Calculated properties

compound, space group, system, functional, remark, result, lab value
ordered ZnSe0.75S0.25, "Pm-3m, cubic", -, r2SCAN, -, density of states within about 0.4 eV of the Fermi level 0.279 states/eV per atom; highest zone-centre vibration of the computed cell 187.2 cm⁻¹, -
Hg3S2Se, "Cm, monoclinic", "(0 1 0) face, 19.0 Å film", HSE06, -, electron affinity 5.03 eV, -
calcium dicarbide-II, "C2/c, monoclinic", "(0 1 0) face, 4.1 Å film", PBE0@PBE, -, electron affinity 1.55 eV, -
RhNiAl2, "P4/mmm, tetragonal", "(1 1 0) face, 6.2 Å film", PBEsol, -, density of states within about 0.2 eV of the Fermi level 0.481 states/eV per atom, -
wurtzite AlN, P63mc, "(10-10) surface, 10.8 Å film", PBE+rVV10L, -, electron affinity 3.16 eV, "AlN (wurtzite, P63mc): electron affinity 1.9 eV (298 K)"
ScCrC2, P63/mmc, "(11-20) surface, 4.9 Å film", PBE, doubtful, calculated band gap 0.00 eV, -
MgZn2O3, R3, "Cu substituting for Zn (site 2 of 2), 1 in 8", HSEsol, doubtful, calculated widest gap near the Fermi level 2.787 eV, "MgZn2O3 (alloy, P63mc): band gap 3.99 eV (film, optical transmission)"
Ag2CuAl2, Immm, -, PBEsol, -, volume 15.2 Å³/atom, -
Ag2CdHgAs2S6, "P1, triclinic", -, r²SCAN+D3(BJ), doubtful: it includes the strain energy of another functional's geometry, formation energy -0.34 eV/atom, -
NbW2Si6, "C2/m, monoclinic", -, PBE, -, density of states within about 0.2 eV of the Fermi level 0.256 states/eV per atom, -
HfZrSiGeO8, "I-4, tetragonal", -, PBE, -, electron effective mass 1.59 m_e, -
NaAlGe, "P4/nmm, tetragonal", -, PBEsol, doubtful: it includes the strain energy of another functional's geometry, formation energy -0.19 eV/atom, -
TaW3, "Cmmm, orthorhombic", "(0 1 0) face, 6.8 Å film", PBEsol, -, work function 4.94 eV, -
CrCo, P4/mmm, "(110) surface, 8.6 Å film", PBE, doubtful: it includes the strain energy of another functional's geometry, surface energy 3.27 J/m2, -
Al2CTe, "R3m, rhombohedral", "(11-20) face, 9.1 Å film", HSE06, -, electron affinity 3.73 eV, -
TaRuSb, "F-43m, cubic", "neutral antimony antisite on the ruthenium site (Sb(Ru)), 24-atom cell, from the pure elements", PET-OMat-S (machine-learned potential), -, formation energy 6.08 eV, -
NaS2, I-42d, "(110) surface, 3.4 Å film", PBE, -, mean distance to the nearest neighbour 2.318 Å; distance between the film's outermost nuclei 4.616 Å; shortest distance between two atoms 2.057 Å, -
CeCu2Ge2, "I4/mmm, tetragonal", "(1 0 0) face, 6.2 Å film", PBEsol, -, mean distance to the nearest neighbour 2.532 Å; distance between the film's outermost nuclei 4.392 Å; shortest distance between two atoms 2.374 Å, -
Na2Ti2Sb2O, I4/mmm, "neutral Na vacancy, 35-atom cell, from the pure elements", LDA, doubtful: it includes the strain energy of another functional's geometry, formation energy 1.22 eV, -
ZrTiS4, P-3m1, "P substituting for S (next to 3 Zr), 1 in 16", PBE+D3(BJ), doubtful, net spin moment of the cell 0.312 μB; largest spin moment on one atom 0.055 μB, -
4Hc-tantalum(IV) selenide, -, "isolated sheet, 2 layers", PBE+D3(BJ), -, mean distance to the nearest neighbour 2.596 Å; height between the outermost atoms 9.570 Å; mean spacing of the layers 6.197 Å, -
Li2GeWO6, "R-3, rhombohedral", "(11-20) face, 7.6 Å film", revPBE, -, electron affinity 5.16 eV, -
PtPdRu2Ni2Si3, "Amm2, orthorhombic", -, PBE, -, density of states within about 0.4 eV of the Fermi level 0.584 states/eV per atom, -
tungsten monophosphide (WP), "P-6m2, hexagonal", "(11-20) face, 6.4 Å film", PET-OMAD-S (machine-learned potential), -, surface energy 2.46 J/m2, -
alpha-cobalt metal, "P63/mmc, hexagonal", "(10-10) face, 12.8 Å film", LDA (VWN), -, magnetic moment 1.62 μB/atom, -
Cu3Ni, "Pm-3m, cubic", -, PBEsol, -, volume 11.0 Å³/atom, -
α-CsCl, Pm-3m, -, PBE, -, formation energy -2.20 eV/atom, "formation enthalpy -433 kJ/mol, or -2.244 eV/atom (CsCl type, 298 K)"
ZrO2, Pca21, -, HSE06@PBE, -, calculated band gap 5.82 eV, ZrO2 (phase not stated): band gap 5.8 eV (gate oxide)
Nb3WS5Te3, "Cm, monoclinic", -, PET-OMat-S (machine-learned potential), doubtful: it includes the strain energy of another functional's geometry, formation energy -0.72 eV/atom, -
CoAl7, "P-6m2, hexagonal", "neutral cobalt antisite on the aluminum site (Co(Al)) (site 4 of 4), 32-atom cell, Al-rich", PBEsol, -, formation energy -0.03 eV, -
Al2NP, "P3m1, trigonal", -, PBEsol+D3, -, calculated band gap 0.00 eV, -
GaAl2As2P, P3m1, "(11-20) surface, 4.0 Å film", HSE06@PBE, -, electron affinity 3.38 eV, -